First-principles data

Crystal, Symmetry, System, measured, Theory, Remark, Result
rhombohedral Ba2LaNbO6, "R-3, no. 148", -, -, MN15, -, computed minimum direct energy gap 6.425 eV
tetragonal ordered Hf0.5Zr0.5O2, "P-4m2, no. 115", 1 + 1 superlattice, "Hf0.5Zr0.5O2 (alloy): static permittivity 61 (10 nm film, 1 kHz, zero bias, oxygen-deficient (0.1 s ozone dose), mixed orthorhombic/tetragonal, small-signal capacitance)", PBEsol, doubtful: two programs disagree under PBEsol, total (electronic + ionic) dielectric constant 62.1
cubic GdRu2, "Fd-3m, no. 227", -, -, r2SCAN, not the ground state, computed energy gap 0.00 eV
tetragonal Sr2ZnTe2F2, "P-4m2, no. 115", +3.6% biaxial strain in the (100) plane, -, TM, doubtful: the cell may not be fully relaxed, elastic strain energy 19.03 meV per atom
triclinic In5GaN2P2As2, "P1, no. 1", -, -, HSE06, -, density of electronic states g(E) within roughly 0.4 eV on either side of the Fermi level 0.033 states/eV per atom; energy relative to the composition-weighted average of Ga3NPAs and In3NPAs in their Cm forms 32.52 meV per atom
BaYSe2F, P4/mmm, "-3% biaxial strain in the (001) plane, other dimensions held", -, LDA, -, direction-averaged optical dielectric constant 6.032; orientationally averaged refractive index in the long-wavelength limit 2.456; birefringence (ne − no) -0.424
hexagonal LaTaSi3, "P63/mmc, no. 194", -, -, PET-OMAD-S (machine-learned potential), -, C44 59.11 GPa; VRH Poisson's ratio 0.264; longitudinal acoustic velocity (polycrystalline average) 5.503 km/s; shear sound speed (polycrystalline) 3.117 km/s; Debye characteristic temperature from elastic data 388.3 K
monoclinic La2CrMoO8, "C2, no. 5", +2% uniaxial strain along [001], -, SevenNet-0 (machine-learned potential), without LO-TO splitting, top zone-centre optical mode 796 cm⁻¹
monoclinic YO2, "C2/m, no. 12", -, -, PBEsol, -, ρ 5.297 g/cc; mean distance to the closest neighbouring atom 1.980 angstrom; lattice parameter a 6.705 angstrom; cell parameter along the b axis 3.718 angstrom; cell parameter along the c axis 6.120 angstrom; conventional-cell β 96.42 °
Au2AsPO8, C2, -, -, LDA, -, volume 14.0 Å³ per atom
rocksalt hafnium nitride, "Fm-3m, no. 225", -2.4% uniaxial strain along [111], -, OFR2, -, density of electronic states g(E) within roughly 0.2 eV on either side of the Fermi level 0.290 states/eV per atom; mean magnitude of the group velocity on the Fermi surface 11.05 10⁵ m/s; elastic strain energy 7.464 meV per atom; uniaxial stress σ (positive in tension) -8.473 GPa
hexagonal Ti2AuAgAl2, "P-6m2, no. 187", -, -, r2SCAN, -, density of electronic states g(E) within roughly 0.2 eV on either side of the Fermi level 0.877 states/eV per atom; direction-averaged Drude plasma frequency 3.799 eV; Drude plasma frequency for light polarized in the basal plane 2.542 eV; intraband plasma frequency ωp (E ∥ c) 5.510 eV; orientationally averaged ρλ figure of merit 11.24 10⁻¹⁶ Ω m²; product of resistivity and electron mean free path in the ab plane 25.16 10⁻¹⁶ Ω m²
CsVCl6, R-3, -, -, r2SCAN, doubtful, direction-averaged optical dielectric constant 4.417; orientationally averaged refractive index in the long-wavelength limit 2.102
cubic MgLa2Ag, "Fm-3m, no. 225", -, -, PET-OMat-S (machine-learned potential), -, polycrystalline shear modulus in the Voigt-Reuss-Hill approximation 12.38 GPa; Hill-averaged Young's modulus 33.58 GPa; C11 45.29 GPa; C12 35.94 GPa; C44 23.17 GPa; VRH Poisson's ratio 0.357
orthorhombic CsCuF5, "Immm, no. 71", -, -, r2SCAN, -, bulk modulus B 29 GPa
monoclinic Au2Al, "C2/m, no. 12", -, -, PET-MAD-S 1.6 (machine-learned potential), without LO-TO splitting, top zone-centre optical mode 294 cm⁻¹
polar orthorhombic hafnium oxide, "Pca21, no. 29", +1% uniaxial strain along [100], unstrained HfO2 (phase not stated): thermal conductivity 1.7 W/(m K) (typical insulator ceramic), r2SCAN, -, lowest q = 0 optical phonon frequency ν_opt (minus sign if imaginary) 120.9 cm⁻¹; mean phonon thermal conductivity κph at a temperature of 300 K 9.937 W/(m·K); average κL at 300 K (isotopically pure) 9.965 W/(m·K)
cubic xenon, "Pm-3n, no. 223", -, -, LDA, without LO-TO splitting, top zone-centre optical mode 81 cm⁻¹
Ca2STe, R3m, -, -, WC, -, computed energy gap 1.29 eV
trigonal ordered Si0.5Ge0.5, "P3m1, no. 156", -, -, LDA, -, lowest q = 0 optical phonon frequency ν_opt (minus sign if imaginary) 57.17 cm⁻¹
tetragonal rubidium, "I4/mmm, no. 139", -, "Rb (Im-3m): volume 87.10 Å³/atom (5 K, diffraction)", PBEsol, -, volume 86.0 Å³ per atom
tetragonal Cd2AgAu5, "I4/mmm, no. 139", -, -, HSE06, -, ΔHf -0.15 eV atom⁻¹
Sr4MgO5, I4/mmm, -, -, PBEsol+D3(BJ), -, volume 15.3 Å³ per atom
monoclinic Cs4TeSeS4, "Cm, no. 8", -, -, N12, doubtful: it includes the strain energy of another functional's geometry, energy relative to the composition-weighted average of Cs2SeS2 and Cs2TeS2 in their Cmc21 forms 0.218 meV per atom
Sc6InN7, R-3, -, -, r2SCAN, -, lowest q = 0 optical phonon frequency ν_opt (minus sign if imaginary) 161.8 cm⁻¹; mean phonon thermal conductivity κph at a temperature of 300 K 14.68 W/(m·K); phonon thermal conductivity κph in the plane normal to c at 300 K 14.78 W/(m·K); phonon thermal conductivity along the c-axis at 300 K 14.46 W/(m·K); average κL at 300 K (isotopically pure) 14.69 W/(m·K)
cubic RuAl3, "Pm-3n, no. 223", -, -, r2SCAN, -, intrinsic resistivity at 300 K 16.1 μΩ·cm
tetragonal CoPt5, "P4/mmm, no. 123", -, -, EAM (force field), -, volume 14.3 Å³ per atom
tetragonal B5N2P2As, "I-4m2, no. 119", -3% uniaxial strain along [001], -, MACE-MPA-0 (machine-learned potential), -, elastic strain energy 4.911 meV per atom; uniaxial stress σ (positive in tension) -5.449 GPa
trigonal Ba3S2Se, "P-3m1, no. 164", -, -, PBEsol, -, C13 32.92 GPa; C33 67.27 GPa; C44 33.86 GPa; VRH Poisson's ratio 0.264; longitudinal acoustic velocity (polycrystalline average) 4.069 km/s; shear sound speed (polycrystalline) 2.304 km/s
tetragonal Mn3Fe2, "P4/mmm, no. 123", -, -, PBEsol, -, density of electronic states g(E) within roughly 0.2 eV on either side of the Fermi level 1.210 states/eV per atom; spin polarization ratio near the Fermi energy 57.80 %; polycrystalline shear modulus in the Voigt-Reuss-Hill approximation 99.44 GPa; Hill-averaged Young's modulus 262.2 GPa; C11 304.2 GPa; C12 200.0 GPa
Ca3Zn, P-6m2, -, -, LDA, -, computed energy gap 0.00 eV
CaAlSbO, P63mc, -, -, SOGGA11, -, volume 22.7 Å³ per atom